Calculated properties

(110)-oriented orthorhombic PbCl2 surface, 7.2 Å thick film
functional: HSEsol
theoretical Eg (direct): 4.374 eV
experiment: bulk PbCl2 (orthorhombic, Pnma): band gap 4.86 eV (5 K, from n=1 and n=2 excitons, assumed hydrogenic, exciton series)

monoclinic Zr4SnSe10 (space group No. 12)
functional: r²SCAN+rVV10
theoretical Eg (direct): 0.932 eV

(010)-oriented orthorhombic MgCd2Hg2Te5 surface (space group No. 44), 6.9 Å thick film
functional: r2SCAN
theoretical Eg (direct): 1.408 eV

(010)-oriented orthorhombic SrCaZnP2 surface (space group No. 36), 8.0 Å thick film
functional: PBEsol
theoretical Eg (direct): 0.586 eV

tetragonal In3Al2AsSb4 (space group No. 119)
functional: PBEsol
remark: doubtful: the gap is so narrow that the bands may be crossed or inverted
theoretical Eg (direct): 0.033 eV

(001)-oriented monoclinic ordered Zr0.5Ti0.5O2 surface (space group No. 4), 5.1 Å thick film
functional: HSE06
theoretical Eg (direct): 4.235 eV
experiment: bulk Zr0.5Ti0.5O2 (alloy, Pbcn): band gap 3.65 eV (diffuse reflectance at room temperature)

orthorhombic AlSiP3 (space group No. 62)
functional: HSE12s
theoretical Eg (direct): 1.857 eV

triclinic MgGeF4 (space group No. 1)
functional: LDA
theoretical Eg (direct): 4.519 eV

CsMgTlTe2 (space group C2/m), (010) surface, 4.7 Å film
functional: HSE06
theoretical Eg (direct): 2.881 eV

BaCaAsF, (101) slab, thickness: approx. 8 Å, indexing: ordered cell
functional: sX-LDA
theoretical Eg (direct): 1.683 eV

Sn5SSe4 (space group C2/m), (110) surface, 7.9 Å film
functional: HLE16
theoretical Eg (direct): 1.293 eV

orthorhombic Sb3AsS6 (space group No. 26), ultrathin sheet, N = 2 layers
functional: HISS
theoretical Eg (direct): 1.872 eV